When SnGe [F-43m] ((001) in-plane biaxial strain of +1.6%) is calculated with DFT-PBEsol, the bulk modulus is 49 GPa.

We ran PET-OMAD-S (machine-learned potential) on K3Sb [P6_3/mmc] (remark: without LO-TO splitting) and found that its highest zone-center phonon is 130 cm-1.

When ZnCd2Te3 [I-4m2] is calculated with PET-OMAD-S (machine-learned potential), the elastic constant C44 is 23.20 GPa, the Poisson's ratio (Hill average) is 0.327, the longitudinal speed of sound in a polycrystal is 3.345 km/s, the transverse speed of sound in a polycrystal is 1.696 km/s and the elastic Debye temperature is 178.1 K.

We ran PBE0 on NaCl-type BaS ((111) in-plane biaxial strain of -0.75%) and found that its calculated smallest direct gap is 4.024 eV. As measured, unstrained BaS (NaCl type, Fm-3m) has a smallest direct gap of 3.94 eV (single crystal, 2 K, direct gap at X point).

We ran SevenNet-l3i5 (machine-learned potential) on MoTiN2 [P-6m2] and found that its shear modulus (Hill average) is 68.56 GPa, its Young's modulus (Hill average) is 191.0 GPa, its elastic constant C11 is 446.2 GPa, its elastic constant C12 is 284.9 GPa, its elastic constant C13 is 218.4 GPa and its elastic constant C33 is 372.6 GPa.

We ran optB88-vdW on LiCs3F4 [Pm-3m] and found that its calculated band gap is 4.20 eV.

We ran DFT-PBEsol on Li3In2 [R-3m] and found that its formation energy is -0.33 eV/atom. In experiments on it, the formation enthalpy is -130.5 kJ/mol, or -0.2705 eV/atom (298 K, solution calorimetry in liquid tin).

When omega-phase Ti (uniaxial [1-100] strain of +1%) is calculated with PET-OMAD-S (machine-learned potential), the energy relative to the unstrained cell is 0.774 meV/atom and the uniaxial stress, positive in tension is 1.546 GPa.

We ran DFT-PBE on Zn2CaP2 [P-3m1] and found that its electron effective mass is 0.33 m_e.

We ran DFT-PBEsol on B3N2As [I-4m2] and found that its lattice constant a is 2.832 Å, its lattice constant c is 12.14 Å, its density is 4.616 g/cm³ and its mean distance to the nearest neighbour is 1.699 Å.

We ran DFT-r2SCAN on WSiC2 [P3m1] and found that its lowest optical phonon at the zone centre (negative if imaginary) is 158.8 cm⁻¹.

When CaSr3O4 [Pm-3m] is calculated with DFT-PBEsol, the density is 4.709 g/cm³, the mean distance to the nearest neighbour is 2.529 Å, the lattice constant a is 5.058 Å, the mean distance from Sr to its 6 nearest neighbours is 2.529 Å and the mean distance from Ca to its 6 nearest neighbours is 2.529 Å.